Computed values

DFT (r2SCAN) run on Cd3Hg3S2Te4 (Pm, monoclinic) finished: length of lattice vector a = 7.755 Å, lattice parameter b = 4.504 Å, lattice parameter c = 11.03 Å, crystal density = 6.527 g/cm3, average distance from each atom to its closest neighbor = 2.698 Å, lattice angle β of the conventional cell = 90.16 °
DFT-PBEsol run on Ti6PdSe2 (P-62m) finished: formation enthalpy = -0.70 eV atom⁻¹
HSE06+D3 run on Bi2Te2ICl (P3m1, trigonal) finished: average volume per atom = 36.3 Å^3/atom
DFT (r2SCAN) run on Cu3In2 (Cmce, orthorhombic) finished: crystal density = 8.608 g/cm3, average distance from each atom to its closest neighbor = 2.520 Å, length of lattice vector a = 5.162 Å, lattice parameter b = 8.472 Å, lattice parameter c = 7.415 Å, shortest Cu nearest-neighbor distance = 2.425 Å
r²SCAN+rVV10 run on C3H6N8O (P21/c, monoclinic), 1 GPa finished: average volume per atom = 8.8 Å^3/atom; vs measured: C3H6N8O (P21/c) at ambient pressure: volume = 9.62 Å³/atom (116 K, diffraction)
hybrid DFT (HSE06) run on AlPTe2Se2 (P1, triclinic) (remark: doubtful) finished: hole conductivity effective mass (directional harmonic mean) = 0.765 m_0
PET-MAD-S 1.6 (machine-learned potential) run on Ca2Rh3Zn (R-3m, rhombohedral) finished: c44 = 39.37 GPa, Poisson's ratio νH in the Hill approximation = 0.320, polycrystalline longitudinal elastic wave velocity vl = 5.067 km/s, polycrystalline transverse sound velocity = 2.606 km/s, Debye temperature from elastic wave velocities = 333.7 K
DFT (LDA) run on Zr2VN3 (Immm), +1% uniaxial strain along [100], other dimensions held finished: total magnetic moment per atom = 0.19 μ_B/atom
DFT-PBEsol run on HfCo2Sn (P42/mmc, tetragonal) finished: total-energy difference E − E(ordered Fm-3m) = 168.5 meV/atom
DFT-PBEsol run on CrIr2Ni9 (P4/mmm), on the lattice of CrFe2Ni9 finished: B0 = 316 GPa
DFT-PBEsol run on AuCu2Ag (I-4m2, tetragonal) finished: min. optical phonon freq. at Γ (imag. as negative) = 116.6 cm^-1
DFT-PBEsol run on MoV3S6Se2 (C2/m, monoclinic) finished: average volume per atom = 16.8 Å^3/atom
DFT-PBEsol run on Fe4Co3 (I4/mmm), at 16 GPa finished: total magnetic moment per atom = 2.18 μ_B/atom
DFT-PBEsol run on GeSe (P63/mmc, hexagonal), under biaxial strain of +1.2% in the (10-10) plane finished: average volume per atom = 21.8 Å^3/atom; vs measured: unstrained GeSe (Pnma): volume = 22.57 Å³/atom (diffraction)
r²SCAN+rVV10 run on ZnCoSe2 (P-4m2, tetragonal) (remark: not the ground state) finished: total magnetic moment per atom = 0.75 μ_B/atom
vdW-DF2 run on AuAlSe2 (R-3m, rhombohedral) finished: min. optical phonon freq. at Γ (imag. as negative) = 57.27 cm^-1